Calculated properties

A freestanding sheet of r-boron nitride (1 layer) was studied in DFT (LDA), where its EA equals 1.71 eV. In the lab, BN (cubic, F-43m) shows an electron affinity of -0.3 eV.
A neutral Cd antisite on the Sn site in Cd2SnS3 (No. 164) (24-atom cell, from the pure elements) was studied in BLYP (remark: doubtful: it includes the strain energy of another functional's geometry), where its energy of formation equals -0.60 eV.
Within PBE+D3(BJ), TaSnS4 (No. 10) is found to have an E_form of -0.81 eV per atom.
Within DFT-PBE, a neutral In vacancy in InGa2Bi3 (P3m1) (24-atom cell) (remark: doubtful) is found to have a D(E) averaged from about 0.4 eV below to about 0.4 eV above E_F of 0.387 states/eV per atom.
The (010) surface of TiCoSi4 (Amm2) (6.9 Å film) was studied in DFT-r2SCAN, where its vacuum work function equals 4.64 eV.
The (110) surface of HfZrN2 (No. 123) (6.8 Å film) was studied in DFT-PBE, where its surface energy σ equals 1.40 J/m².
ScAlO3 (C2/m) was studied in SevenNet-0 (machine-learned potential), where its atomic volume equals 10.7 Å^3/atom. Measurements on ScAlO3 (Pnma) find a volume of 9.30 Å³/atom (diffraction).
The (110) surface of zinc-blende gallium(III) arsenide (No. 216) (8.1 Å film) was studied in DFT-PBE, where its mean nearest-neighbour (NN) spacing equals 2.470 angstrom, its height difference between the highest and lowest nuclei in the film equals 6.616 angstrom and its minimum nearest-neighbour distance equals 2.456 angstrom.
A thin (001)-oriented layer of dicopper antimonide (about 12 Å thick, with As for the outermost Sb) was studied in DFT-PBE, where its mean nearest-neighbour (NN) spacing equals 2.564 angstrom, its thickness t measured between outermost atomic centres equals 9.466 angstrom and its d_NN between a substituted site and the rest of the film equals 2.586 angstrom.
The (11-20) surface of InGaAsBi (No. 160) (13.2 Å film) was studied in DFT-PBEsol, where its surface energy σ equals 0.45 J/m².
The (10-10) surface of β-diniobium nitride (13.7 Å film) was studied in DFT-PBEsol, where its vacuum work function equals 3.88 eV.
Within DFT-PBEsol, the (100) surface of CaZn2Ge2 (P4/nmm) (4.2 Å film) is found to have a surface energy σ of 0.83 J/m².